Simulation summary

According to DFT-HSE06, TaPt2S2Se4 (space group P3m1, No. 156) has a calculated bandgap of 0.00 eV.

According to PBEsol+SOC, perovskite-type SmRh3B has an electronic DOS in a window of about ±0.2 eV centered on the Fermi energy of 2.388 states/eV per atom, a maximum atom-resolved spin moment of 5.117 μ_B and a maximum absolute site-resolved orbital moment m_orb of 2.162 μ_B.

According to DFT-HSE06, Ag2HfS2Se (space group C2/m, No. 12) (-2% uniaxial strain along [010]) has a calculated bandgap of 1.86 eV.

According to DFT-r2SCAN, MnIr2Al (space group P4/mmm) has an electronic DOS in a window of about ±0.2 eV centered on the Fermi energy of 0.449 states/eV per atom, an avg. Fermi velocity vF of 3.107 10⁵ m/s, a spin polarization around the Fermi energy of 92.91 % and a maximum atom-resolved spin moment of 3.682 μ_B.

At the DFT-PBEsol level, Ca2Ti2SnO8 (space group C2/m, No. 12) (-1.5% uniaxial strain along [001]) shows an E(ε) − E(0) of 1.667 meV atom⁻¹ and a tension-positive uniaxial stress of -2.749 GPa.

According to DFT-PBEsol, a 2D slab of AgSbGa2S5 (+2% biaxial strain in its plane) (remark: doubtful: the k-mesh, or the interpolation on it, may be too coarse) has a work function of 4.14 eV.

At the DFT-HSE06 level, Ca2GeSe4 (space group Cmmm) shows a calculated bandgap of 0.44 eV.

According to DFT-r2SCAN, Sc2Cr2CSi2 (space group C2/m) (at 8 GPa) has a volume of 13.6 Å³ per atom.

According to DFT-r2SCAN, GeBiSbSe4 (space group Pm, No. 6) (Pm order with 56% unlike pairs) has a calculated bandgap of 0.30 eV.

According to DFT-r2SCAN, CaSn2Te3 (space group P-3m1, No. 164) (+1% biaxial strain in the (0001) plane) has a harmonic average of the effective mass of holes over crystal directions of 0.136 m0, an E(ε) − E(0) of 1.282 meV atom⁻¹ and a mean in-plane normal stress in the tension-positive convention of 0.637 GPa.

According to r2SCAN+rVV10, C8H4Cr2Te8P2 (space group Cmce) (remark: doubtful) has a conduction-band effective mass of 0.66 m0.

At the DFT-HSE06 level, RuP4 (space group C2221, No. 20) shows a lattice constant a of 5.109 Å, a length of lattice vector b of 10.56 Å, a c of 5.661 Å, a ρ of 4.891 g cm⁻³ and a mean NN distance of 2.201 Å. Measurements on RuP4 (r (CdP4 type), P21/c) find a density of 4.86 g/cm³ (298 K, X-ray density).

At the rVV10 level, α-tetrathiafulvalene (C6H4S4) (space group P21/c, No. 14) (at 4 GPa) shows a volume of 11.6 Å³ per atom. Experimentally, C6H4S4 (P21/c) at ambient pressure has a volume of 14.38 Å³/atom (290 K, diffraction).

At the evGW0@PBEsol level, Au2CdSiSe4 (space group Pmn21, No. 31) shows a calculated bandgap of 1.65 eV.

According to DFT-PBEsol, B3AlP3As (space group Pmm2) has an isotropic aggregate VS of 4.951 km/s and a Debye temperature derived from elastic moduli of 678.7 K.

At the DFT-HSE06 level, Fe6N (space group P-31m) shows a magnetization M of 2.55 μ_B/atom.